{"formula": "MnP-type nickel monosilicide", "case": "+0.8% biaxial strain in the (001) plane", "xc": "LDA", "volume [Å³/atom]": 12, "experimental value": "unstrained NiSi (Pnma): volume = 12.09 Å³/atom (diffraction)"}
{"formula": "GeSi2N4", "sg": "Pm", "case": "-1.5% biaxial strain in the (100) plane", "xc": "PBEsol", "mean electron effective mass [m_e]": 0.40}